Compound, Space group, System, Method, Result, measured
orthorhombic CoCl₂·2H₂O, "Immm, #71", -, GGA-PBE, maximum local magnetic moment 2.43 μB; μ_0M_s 0.00 T; energy of the lowest non-ferromagnetic order relative to the ferromagnetic state -5 meV per magnetic atom, "CoH4(ClO)2 (C2/m): ordered moment = 3.3 μB (single crystal, for Co, neutron diffraction), saturation moment per atom = 0.3333 μB (in a saturating field, 4 K, magnetization)"
hexagonal Ti₂Sn, "P6₃/mmc, #194", -, r2SCAN meta-GGA, ρ_calc 6.52 g/cm³; crystal binding energy relative to isolated atoms 4.58 eV atom⁻¹; total DOS at the Fermi energy 0.26 per eV per atom, -
α-MnMoO₄, "C2/m, #12", -, r2SCAN meta-GGA, ρ_calc 4.21 g/cm³; energy above the convex hull of competing phases 23 meV atom⁻¹; crystal binding energy relative to isolated atoms 5.51 eV atom⁻¹, "density = 4.05 g/cm³ (α, 297 K, pycnometry)"
cubic IrGa, "P2₁3, #198", -, GGA-PBE, ρ_calc 14.74 g/cm³; energy above the convex hull of competing phases 12 meV atom⁻¹; crystal binding energy relative to isolated atoms 5.34 eV atom⁻¹; total DOS at the Fermi energy 0.37 per eV per atom, -
monoclinic Ba₅GeO₃, "C2/c, #15", no spin, r2SCAN meta-GGA, calculated band gap 0.37 eV, -
PbSe2, I4/mcm, -, r²SCAN+rVV10, formation energy from the elements -0.42 eV atom⁻¹, -
cubic Si₃C₅, "P4̄3m, #215", -, r2SCAN meta-GGA, net magnetic moment μ 0.00 μB/atom, -
trigonal TlSnSbSe₃, "P3m1, #156", -, r²SCAN+rVV10, rigidity modulus 24 GPa; E 61 GPa, -
PbB2O4, Pbcn, -, "r²SCAN, at 300 K with vibrations", equilibrium volume at 300 K (r2SCAN + phonons) 12.77 Å³/atom, -
tetragonal AcOBr, "P4/nmm, #129", -, HSE06 hybrid DFT, calculated direct band gap 5.35 eV, -
monoclinic Na₂Ti₂TeO₈, "C2/m, #12", temperature: 300, "Boltzmann equation in PET-MAD, on a structure that the potential relaxed and DFT didn't", "directionally averaged lattice contribution to the thermal conductivity at 300 K (MLFF + BTE) 4.26 W/(m·K); lattice contribution to the thermal conductivity at 300 K, maximum over all directions (Boltzmann transport, machine-learnt potential) 6.39 W/(m·K); Boltzmann-transport lattice thermal conductivity κ_l along the poorest-conducting direction at 300 K from a machine-learned force field 1.90 W/(m·K); lattice thermal conductivity anisotropy ratio κ_max/κ_min at 300 K (BTE, machine-learned potential) 3.37; isotopically pure mean κ_L at 300 K (MLIP, BTE) 4.28 W/(m·K); MLIP-BTE average phonon linewidth normalized by frequency at 300 K 3.0 %", -
tetragonal LiSrN, "P4₂/mmc, #131", -, r²SCAN+rVV10, net magnetic moment μ 0.00 μB/atom, -
BiCuSCl2, Cmcm, "gap: HSE06, wavelength: 1550, thickness: 500", "PBE with spin-orbit coupling, by independent particles and with the shift to HSE06's gap", "ion-clamped dielectric constant (independent-particle approximation, SOC included) 9.01", -
Ba2BiInS5, Cmc21, -, r2SCAN meta-GGA, ρ_calc 5.04 g/cm³; energy above the convex hull of competing phases -17 meV atom⁻¹; crystal binding energy relative to isolated atoms 4.11 eV atom⁻¹, "density = 5.118 g/cm³ (single crystal, 293 K, X-ray density, single-crystal X-ray diffraction)"
hexagonal Rb₂LiScF₆, "P6₃mc, #186", -, r2SCAN meta-GGA, formation energy from the elements -3.59 eV atom⁻¹, -
orthorhombic Ca₂Ni₂GaSi₃, "Amm2, #38", -, r2SCAN meta-GGA, formation energy from the elements -0.59 eV atom⁻¹, -